Pt2CuAl (P4/mmm), Sn substituting for Al, 1 in 8
functional: DFT (r2SCAN)
unit-cell parameter a: 3.976 Å
length of lattice vector c: 3.538 Å
average bond length at the dopant site (12 nearest neighbors): 2.764 Å
atomic volume change ΔΩ/Ω_0: 1.703 %

ordered RbLiZn0.5Cd0.5Se2 (C222, orthorhombic)
functional: SCAN+rVV10
harmonic average of the effective mass of holes over crystal directions: 0.685 m_0

Ag2Pd6Pt (C2/m, monoclinic)
functional: DFT-PBEsol
lowest zone-center optical phonon frequency (negative if imaginary): 74.09 cm⁻¹

Au2Pd5Te (C2/m, monoclinic), Ag-for-Pd substitution (next to 8 Pd and 4 Te), 1 in 20
functional: DFT (r2SCAN)
substitution energy E_sub: 0.11 eV

RhMo5Nb6 (Immm, orthorhombic), (001) surface plane, 20.3 Å film
functional: DFT (r2SCAN)
electron work function: 4.57 eV

Fe3La2 (P-3m1, trigonal)
functional: hybrid DFT (HSE06)
net magnetic moment μ: 1.05 Bohr magnetons per atom

AlSb (F-43m), Nb substituting for Al, 1 in 16
functional: TASK
total magnetization of the cell: 1.996 μB
maximum local spin moment: 1.672 μB

ordered Hf0.5Zr0.5Sb0.5As0.5 (P-3m1, trigonal), (11-20) surface plane, 7.7 Å film
functional: hybrid DFT (HSE06)
calculated VBM–CBM gap: 0.00 eV

Ta4WCr (P4/mmm)
functional: DFT-PBEsol
lowest zone-center optical phonon frequency (negative if imaginary): 42.85 cm⁻¹

GaAl2As2Sb (Imm2)
functional: PET-OMat-S (machine-learned potential)
ΔH_f: -0.33 eV/atom

LuHOS (P21/m, monoclinic)
functional: LAK
calculated VBM–CBM gap: 3.30 eV

ilmenite SnZnO3, Zr-for-Zn substitution, 1 in 8
functional: optB88-vdW
calculated widest gap in the density of states around E_F: 1.229 eV
calculated ε(lowest unoccupied) − ε(highest occupied): 0.838 eV
experimental value: undoped SnZnO3 (R-3): optical gap = 3.7 eV (at an unstated temperature, by optical absorption)

Ga3AlSe4 (P63mc), neutral Se vacancy (site 3 of 4), 48-atom cell
functional: r²SCAN+D3(BJ)
average outward displacement of the defect's nearest neighbors: -0.330 Å
greatest distance moved by any host atom: 0.332 Å

AgPdZr4 (P4/mmm, tetragonal), (101) surface plane, 12.6 Å film
functional: DFT-PBEsol
average DOS within approximately ±0.2 eV of the Fermi level: 0.880 states/eV per atom

Ba3SeO6 (R-3), neutral O vacancy, 30-atom cell
functional: DFT (r2SCAN)
average outward displacement of the defect's nearest neighbors: -0.160 Å
greatest distance moved by any host atom: 0.374 Å

CuNi2Pt4Co (P4mm, tetragonal), Mn-for-Ni substitution (site 2 of 2), 12.5% Mn
functional: DFT-PBEsol
average DOS within approximately ±0.4 eV of the Fermi level: 1.158 states/eV per atom
near-E_F spin polarization: -27.21 %
total magnetization of the cell: 20.37 μB
maximum local spin moment: 3.285 μB

CuURbS3 (Cmcm, orthorhombic)
functional: DFT-PBEsol
unit-cell parameter a: 3.896 Å
unit cell dimension b: 14.48 Å
length of lattice vector c: 10.11 Å
experimental value: a = 3.989, b = 14.399, c = 10.296 Å (153 K, diffraction, on the paper's own axes)

CV2 (P-3m1, trigonal), Ge-for-C substitution, 1 in 9
functional: DFT-PBEsol
average DOS within approximately ±0.4 eV of the Fermi level: 0.698 states/eV per atom

In5P2AsSb2 (Imm2), (100) surface, 6.5 Å film
functional: HISS
electron affinity χ: 4.36 eV

Au2ScMgSi2 (P-6m2, hexagonal), (11-20) surface plane, 8.4 Å film
functional: TM
electron work function: 4.30 eV

CuAuSi (F-43m, cubic), (110) surface plane, 8.1 Å film
functional: DFT-PBEsol
remark: doubtful
electron work function: 4.70 eV

InCu2BSe4 (I-4, tetragonal)
functional: DFT (r2SCAN)
calculated widest gap in the density of states around E_F: 0.963 eV
calculated ε(lowest unoccupied) − ε(highest occupied): 0.963 eV

zinc-blende BeSe (F-43m, cubic)
functional: DFT (r2SCAN)
calculated widest gap in the density of states around E_F: 3.124 eV
calculated ε(lowest unoccupied) − ε(highest occupied): 3.124 eV
experimental value: band gap = 4.3 eV (adamantine, 300 K)

ordered W0.5Mo0.5Al (P4mm, tetragonal), (110) surface plane, 4.6 Å film
functional: PET-OMAD-S (machine-learned potential)
surface energy σ: 2.10 J m⁻²

ZrTaC2 (R-3m), neutral Ta vacancy, 32-atom cell
functional: DFT-PBEsol
average DOS within approximately ±0.4 eV of the Fermi level: 0.250 states/eV per atom

Co2PdNi (P-6m2), neutral C interstitial, 36-atom cell, from the pure elements
functional: DFT-PBEsol
defect formation energy: 0.37 eV

Mg2SiO4 (P-3m1, trigonal), Bi-for-Si substitution, 1 in 6
functional: DFT (r2SCAN)
unit-cell parameter a: 5.970 Å
length of lattice vector c: 4.907 Å
average bond length at the dopant site (4 nearest neighbors): 2.097 Å
atomic volume change ΔΩ/Ω_0: 3.802 %

GaRu2La2 (C2/c, monoclinic)
functional: DFT-PBEsol
bulk modulus B_0: 99 GPa

FeCrCu4Si2Se8 (Amm2, orthorhombic)
functional: MACE-MPA-0 (machine-learned potential)
Hill shear modulus: 19.14 GPa
Young's modulus (Voigt–Reuss–Hill average): 52.12 GPa
highest zone-center phonon frequency of the computed cell: 357.1 cm⁻¹
energy relative to the composition-weighted average of Cu2FeSiSe4 and Cu2CrSiSe4 in their I-42m forms: 0.779 meV atom⁻¹
ν_H: 0.361
polycrystalline P-wave velocity: 4.202 km/s

At2Br (C2), sheet, 1 layer
functional: rVV10
cleavage energy E_cl: 0.31 J m⁻²

AlAu3Y4 (Pmm2, orthorhombic), Cd-for-Au substitution (site 1 of 3), 1 in 12
functional: hybrid DFT (HSE06)
remark: doubtful: it includes the strain energy of another functional's geometry
substitution energy E_sub: 1.13 eV

A15 AuTa3 (Pm-3n, cubic), Sb-for-Au substitution, 1 in 16
functional: DFT-PBEsol
average DOS within approximately ±0.4 eV of the Fermi level: 1.069 states/eV per atom